Computed values

Measurements on unstrained RhSn2 (C16, I4/mcm) find a band gap of 0 eV (a metal, no gap). DFT (PBEsol) gives RhSn₂ (space group Fm3̄m, No. 225) (biaxial ε∥ = +1%, (001) plane) a calculated Eg of 0.00 eV. HISS gives Al₃Fe₆Si₂V (space group Cmmm, No. 65) (ε = +1.6% along [001], all other strain components zero) a calculated Eg of 0.00 eV. Experimentally, HgI (I4/mmm) has a band gap of 2.37 eV (at 300 K, by optical absorption, on a single crystal). HSE06+D3 gives mercurous iodide (space group I4/mmm, No. 139) (remark: doubtful: two programs disagree under rev-vdW-DF2) a calculated Eg of 2.55 eV. DFT (r2SCAN) gives Zn7Se5Te2 (space group R3m) a calculated Eg of 1.02 eV. HSE06+D3 gives At₂Mg (space group P4₂/nmc, No. 137) a calculated Eg of 3.08 eV. DFT (r2SCAN) gives Cu₃O₂Tl (space group P2, No. 3) (under 10 GPa) a calculated Eg of 0.00 eV. When CaTe (Fm-3m) is measured, the optical gap is 4.1 eV. evGW0@r2SCAN predicts that calcium telluride (space group F4̄3m, No. 216) has a calculated Eg of 4.61 eV. Experiment gives AlPO4 (phase not stated) an optical gap of 8.1 eV. hybrid DFT (HSE06) predicts that aluminum phosphate (space group I4̄, No. 82) has a calculated Eg of 7.66 eV. hybrid DFT (HSE06) gives barium aluminum niobate (space group Fm3̄m, No. 225) (+3% [111] uniaxial strain) a calculated Eg of 4.33 eV. QSGW gives magnesium cyanamide (space group R3̄m, No. 166) (strained +2.25% in shear between [112̄0] and [11̄00]) a calculated Eg of 7.11 eV. BEEF-vdW gives CeCo₂MgP₂ (space group P3̄m1, No. 164) a calculated Eg of 0.00 eV. In experiments on CuSbS2 (Pnma), the optical gap is 1.5 eV (surface oxidised to antimony oxide, optical measurements). hybrid DFT (HSE06) predicts that chalcostibite copper antimony disulfide ((001) biaxial strain, ε∥ = -2.4%, ε⊥ = 0) has a calculated Eg of 1.79 eV.